Computed values

Calculations on Zn<sub>2</sub>Ge<sub>2</sub>AsP<sub>3</sub> [C2, monoclinic] with DFT-PBE yield a longitudinal sound velocity v<sub>l</sub> (polycrystalline) of 5.497 km s⁻¹, a polycrystalline shear wave velocity of 3.245 km s⁻¹ and a θ<sub>D</sub> from the mean sound velocity of 386.8 K. With DFT-PBE, we obtain for InAl<sub>3</sub>P<sub>2</sub>Sb<sub>2</sub> [Pmm2, orthorhombic] a longitudinal sound velocity v<sub>l</sub> (polycrystalline) of 5.098 km s⁻¹, a polycrystalline shear wave velocity of 2.886 km s⁻¹ and a θ<sub>D</sub> from the mean sound velocity of 320.4 K. Calculations on In<sub>3</sub>Al<sub>2</sub>AsP<sub>4</sub> [Cm, monoclinic] with SevenNet-0 (machine-learned potential) yield a longitudinal sound velocity v<sub>l</sub> (polycrystalline) of 5.041 km s⁻¹, a polycrystalline shear wave velocity of 2.682 km s⁻¹ and a θ<sub>D</sub> from the mean sound velocity of 307.3 K. With DFT-PBEsol, we obtain for Mg<sub>6</sub>TeSe<sub>5</sub> [P31m, trigonal] a longitudinal sound velocity v<sub>l</sub> (polycrystalline) of 4.348 km s⁻¹, a polycrystalline shear wave velocity of 2.019 km s⁻¹ and a θ<sub>D</sub> from the mean sound velocity of 225.1 K. With PBE+D3(BJ), we obtain for ZnHgIn4S8 [F-43m] a longitudinal sound velocity v<sub>l</sub> (polycrystalline) of 4.335 km s⁻¹, a polycrystalline shear wave velocity of 1.903 km s⁻¹ and a θ<sub>D</sub> from the mean sound velocity of 226.3 K. With DFT-PBEsol, we obtain for In<sub>2</sub>AlGaS<sub>6</sub> [R3, rhombohedral] a longitudinal sound velocity v<sub>l</sub> (polycrystalline) of 5.344 km s⁻¹, a polycrystalline shear wave velocity of 2.630 km s⁻¹ and a θ<sub>D</sub> from the mean sound velocity of 326.3 K. When TaNb (alloy, Im-3m) is measured, the Debye temperature is 260 K (calorimetric, low-temperature specific heat). Calculations on TaNb [Pm-3m] with SevenNet-l3i5 (machine-learned potential) yield a longitudinal sound velocity v<sub>l</sub> (polycrystalline) of 4.002 km s⁻¹, a polycrystalline shear wave velocity of 0.917 km s⁻¹ and a θ<sub>D</sub> from the mean sound velocity of 118.3 K. With DFT (r2SCAN), we obtain for Sr4H7F [P-43m] a longitudinal sound velocity v<sub>l</sub> (polycrystalline) of 5.007 km s⁻¹, a polycrystalline shear wave velocity of 2.988 km s⁻¹ and a θ<sub>D</sub> from the mean sound velocity of 385.5 K. Measurements on PtAs2 (Pa-3) find a Debye temperature of 325 K (approximate). With DFT (r2SCAN), we obtain for platinum diarsenide (PtAs<sub>2</sub>) [Pa-3, cubic] a longitudinal sound velocity v<sub>l</sub> (polycrystalline) of 5.193 km s⁻¹, a polycrystalline shear wave velocity of 3.065 km s⁻¹ and a θ<sub>D</sub> from the mean sound velocity of 385.2 K. Calculations on SiSn [F-43m, cubic] with DFT-PBE yield a longitudinal sound velocity v<sub>l</sub> (polycrystalline) of 4.904 km s⁻¹, a polycrystalline shear wave velocity of 2.920 km s⁻¹ and a θ<sub>D</sub> from the mean sound velocity of 317.2 K. Experimentally, Ta (Im-3m) has a longitudinal speed of sound of 4159 m/s, or 4.159 km/s (293 K), a transverse speed of sound of 2.03 km/s and a Debye temperature of 247 K. With PET-OMat-S (machine-learned potential), we obtain for body-centered cubic tantalum metal a longitudinal sound velocity v<sub>l</sub> (polycrystalline) of 3.764 km s⁻¹, a polycrystalline shear wave velocity of 1.446 km s⁻¹ and a θ<sub>D</sub> from the mean sound velocity of 185.4 K. When CdTe (F-43m) is measured, the longitudinal speed of sound is 3.35 km/s (zincblende), the transverse speed of sound is 1.7 km/s (zincblende, 300 K) and the Debye temperature is 163 K (sphalerite, 0 K). With PET-MAD-S 1.6 (machine-learned potential), we obtain for sphalerite-type cadmium telluride a longitudinal sound velocity v<sub>l</sub> (polycrystalline) of 2.948 km s⁻¹, a polycrystalline shear wave velocity of 1.272 km s⁻¹ and a θ<sub>D</sub> from the mean sound velocity of 130.5 K.